Simulation summary

[PBE+D3] w-AlN, uniaxially strained by -0.75% along [11-20]: volume = 10.4 Å³ per atom [expt.: unstrained AlN (P63mc): volume = 10.43 Å³/atom (diffraction)]
[WC] ordered Sr0.5Ca0.5 [P4/mmm] (remark: doubtful: the average over energy may be far from the value at the Fermi level itself, and can even change the other way): density of states within about 0.4 eV of the Fermi level = 1.241 states/eV per atom
[PW91] ScInGaN3 [P3m1], +2.25% biaxial strain in the (0001) plane: computed band gap = 1.41 eV
[GGA-PBEsol] wurtzite CdS [P6_3mc], at p = 4.5 GPa: change in volume = -6.129 %